DFT results

YPd5Al2 [I4/mmm], at 5 GPa | PET-OMat-S (machine-learned potential) | cell volume per atom: 15.5 Å³ per atom
AlNb2Pt4Ti [#166] | GGA-PBEsol | cell volume per atom: 15.8 Å³ per atom
RhTi [#123], biaxially strained by -1% in the (001) plane | r2SCAN+rVV10 | cell volume per atom: 14.5 Å³ per atom [experiment: unstrained RhTi (P4/mmm): volume = 14.60 Å³/atom (diffraction)]
CrSi [P21/c], -3% uniaxial strain along [100] | r²SCAN | cell volume per atom: 11.6 Å³ per atom [experiment: unstrained CrSi (P213): volume = 12.33 Å³/atom (diffraction)]
AlN2Ti7 [#225] | GGA-PBEsol | cell volume per atom: 13.9 Å³ per atom
CuTe [P42/mnm] | GGA-PBEsol | cell volume per atom: 24.5 Å³ per atom [experiment: CuTe (Pmmn): volume = 22.45 Å³/atom (diffraction)]
KLi4Rb3Te4 [#38] | PET-OMat-S+D3(BJ) (machine-learned potential) | cell volume per atom: 30.2 Å³ per atom
BaCaLa2S5 [#140] | r²SCAN | cell volume per atom: 26.7 Å³ per atom
SbSc2Se [#166] | HSE | cell volume per atom: 22.6 Å³ per atom
C14H8Se2 [Pbca], at 2 GPa | r2SCAN+rVV10 | cell volume per atom: 10.0 Å³ per atom [experiment: C14H8Se2 (Pbca) at ambient pressure: volume = 11.95 Å³/atom (293 K, diffraction)]
Al2CoGaGeSc3Sn [#46] | GGA-PBEsol | cell volume per atom: 17.4 Å³ per atom
InScYZn [#215] | GGA-PBEsol | cell volume per atom: 21.8 Å³ per atom
La2N2Te2Ti [#139] | GGA-PBEsol | cell volume per atom: 20.4 Å³ per atom
Br2CuFeI2 [#1], biaxially strained by +1% in the (010) plane | r2SCAN+rVV10 (remark: doubtful: it relaxed to a cell whose proportions differ from the given one's by over 8%) | cell volume per atom: 31.5 Å³ per atom
CN4SiSr2 [#12], biaxially strained by -2.4% in the (001) plane | MACE-MPA-0 (machine-learned potential) | cell volume per atom: 18.9 Å³ per atom
fcc aluminum | DFT-LDA | cell volume per atom: 15.6 Å³ per atom [experiment: volume = 16.41 Å³/atom (diffraction)]
S5TaTe3W3 [#156] | rev-vdW-DF2 | cell volume per atom: 20.9 Å³ per atom
ordered NaSi0.75Ge0.25 [#25] | r²SCAN | cell volume per atom: 23.9 Å³ per atom
CaMn2C2 [Fddd], spins alternating (010) planes | GGA-PBEsol | cell volume per atom: 11.3 Å³ per atom
CdF6V [#225], spins antiparallel between neighbouring (001) planes | GGA-PBEsol | cell volume per atom: 16.6 Å³ per atom
CdHgSSe [P3m1] | MS-B86bl | cell volume per atom: 28.0 Å³ per atom
F4Tl2Zn [#139], biaxially strained by +1% in the (001) plane | HSE | cell volume per atom: 17.7 Å³ per atom
Mg [I4/mmm] | WC | cell volume per atom: 22.5 Å³ per atom [experiment: Mg (P63/mmc): volume = 23.24 Å³/atom (diffraction)]
face-centered cubic rhodium, under uniaxial strain of +2.4% in the [111] direction | PET-MAD-S 1.6 (machine-learned potential) | cell volume per atom: 13.9 Å³ per atom [experiment: unstrained Rh (Fm-3m): volume = 13.75 Å³/atom (diffraction)]